Calculated properties

HSE06, on the structure from r2SCAN+U gives FeInLi₂O₄ in I4̄m2 a high-frequency dielectric constant of 4.38.

HSE gives SmPO4 in P6222 (remark: 4f levels left out) a calculated lowest direct bandgap of 7.16 eV.

r²SCAN predicts that GaAl3P4 in P-43m has a calculated density of 2.78 g/cm^3, an E_hull (compound itself excluded from the hull) of 3 meV per atom and a cohesion energy of 4.08 eV/atom.

r²SCAN predicts that La2Ni5C3 in P4/mbm (remark: only rough, in a semimetal) has a second-highest principal plasma energy divided by the highest of 1.

r2SCAN+U predicts that potassium cuprate(III) (KCuO₂) in Cmcm has a magnetic moment of 0.00 μB per atom.

r2SCAN+rVV10, with independent particles gives hcp scandium a k (film, λ = 365 nm) of 2.31 and a refractive index n of the film at 365 nm of 1.40.

r²SCAN gives the AlCa₃Ga₃(201̄) surface in C2/m a WF of 2.83 eV.

GGA-PBEsol gives Sc4TaN5 in Immm an intrinsic resistivity at 300 K of 30.5 μΩ·cm.

r²SCAN gives RhV₈ in R3̄ an atomic volume of 13.2 Å^3/atom.

Boltzmann transport at a constant relaxation time (r2SCAN's bands fitted to HSE06's, with spin-orbit coupling) gives CdHg₂Te₃ in Cc (temperature: 600, bands: hse06, doping: 19) a thermopower at n = 10¹⁹ cm⁻³ and T = 600 K within the constant scattering time approximation of -71 μV/K, a conductivity mass of electrons (n = 10¹⁹ cm⁻³, T = 600 K) of 0.09 mₑ, an electron Fermi-surface complexity factor (carrier density 10¹⁹ cm⁻³, T = 600 K) of 0.5, an n-type PF_max (600 K, τ = 10 fs) of 1.7 μW/(cm K²), a peak thermoelectric power factor (PF) for electrons along the most favorable axis at 600 K with a constant relaxation time of 10 fs of 1.7 μW/(cm K²) and a best-to-worst-axis S²σ ratio at 600 K, at the electron concentration that maximises the best-axis S²σ of 1.0.

r²SCAN predicts that AuK₂Sb in Cmcm has a calculated density of 4.85 g/cm^3, an E_hull (compound itself excluded from the hull) of -42 meV per atom and a cohesion energy of 2.54 eV/atom.

strained cells' levels (r2SCAN, without spin-orbit coupling) predicts that AgCuIn₁₀S₁₆ in P4̄m2 has a deformation potential constant E1 for electrons of 5.7 eV.

r²SCAN gives silver subfluoride (Ag₂F) an atomic volume of 14.8 Å^3/atom. Experiment gives it a volume of 14.56 Å³/atom (diffraction).

r2SCAN+rVV10 predicts that AsBr₆HgRb₂ in Fm3̄m has an atomic volume of 33.1 Å^3/atom.

r²SCAN predicts that the MgNa₂O₄Si(100) surface in Pc (remark: may be polar) has an E_surf of 1.09 J/m2.

r²SCAN gives AsGaSZn in R3m an aa component of the lattice thermal conductivity tensor at 300 K (BTE with r2SCAN force constants) of 20.43 W/m-K, a component of the lattice thermal conductivity tensor along b at 300 K (DFT-r2SCAN, BTE) of 20.43 W/m-K, a lattice thermal conductivity along the c axis at 300 K (BTE, r2SCAN) of 20.00 W/m-K, a phonon mean free path at which the normalized cumulative κL reaches 0.5 (BTE with r2SCAN, T = 300 K) of 197.8 nm, an isotropic average of the lattice thermal conductivity tensor at 300 K without isotopic disorder (phonon Boltzmann equation, r2SCAN meta-GGA) of 20.85 W/m-K and a four-phonon scattering fraction for heat-carrying modes at 300 K from the Boltzmann transport equation with r2SCAN of 9.8 %.

r²SCAN predicts that Al₇MgSr₂ in P4̄m2 has an electrical resistivity of a square nanowire 8 nm wide at 300 K (r2SCAN, with any SOC correction) of 33.6 μΩ·cm, a r2SCAN Drude scattering time τ of electrons at 300 K, including any SOC correction of 21.3 fs, a phonon-limited resistivity at 77 K from the Ziman formula (r2SCAN, including any spin-orbit correction) of 2.47 μΩ·cm, a plasma frequency ωp (r²SCAN, with any spin-orbit correction) of 3.68 eV, a r2SCAN phonon-limited temperature coefficient of resistivity α at 300 K with any correction for spin-orbit coupling of 0.374 % per K and a resistivity anisotropy ρ_max/ρ_min (r2SCAN, with any spin-orbit correction) of 7.18.

r2SCAN+rVV10 predicts that the (100) surface of Ca2Bi2O5 in P-1 has an E_surf of 0.61 J/m2.

r²SCAN predicts that the 211 MAX phase AlCNb₂(101̄0) surface has an E_surf of 2.16 J/m2.

HSE06 with spin-orbit coupling gives SSi₂Te in P2₁/m a HSE06 direct–fundamental gap difference including SOC of 0.12 eV and a HSE06 band gap reduction due to spin-orbit coupling of 0.01 eV.

r²SCAN predicts that the (102) surface of ScNb3O9 in P21/m has an E_surf of 0.90 J/m2.

r2SCAN+rVV10 gives BLiSi in F4̄3m an atomic volume of 10.3 Å^3/atom.

r²SCAN gives Ag₃In₂K in Cmcm an electrical resistivity of a square nanowire 8 nm wide at 300 K (r2SCAN, with any SOC correction) of 33.1 μΩ·cm, a r2SCAN Drude scattering time τ of electrons at 300 K, including any SOC correction of 12.2 fs, a phonon-limited resistivity at 77 K from the Ziman formula (r2SCAN, including any spin-orbit correction) of 8.29 μΩ·cm, a plasma frequency ωp (r²SCAN, with any spin-orbit correction) of 3.30 eV, a r2SCAN phonon-limited temperature coefficient of resistivity α at 300 K with any correction for spin-orbit coupling of 0.340 % per K and a resistivity anisotropy ρ_max/ρ_min of 9.09.

Boltzmann equation in the hybrid HSE06 gives half-Heusler titanium cobalt antimonide (temperature: 300) a direction-averaged lattice thermal conductivity κ_lat at 300 K from the HSE06 phonon BTE of 26.87 W/m-K, a LTC in the most thermally resistive direction at 300 K from the phonon Boltzmann equation at the HSE06 level of 26.87 W/m-K, a κL,max/κL,min at 300 K (HSE06, BTE) of 1.00, a mean frequency-normalised phonon linewidth at 300 K from HSE06 Boltzmann transport of 0.40 % and a wave-like tunneling fraction of κL at 300 K from the Boltzmann transport equation with HSE06 of 0.00 %. When TiCoSb (F-43m) is measured, the thermal conductivity is 12 W/(m K) (300 K).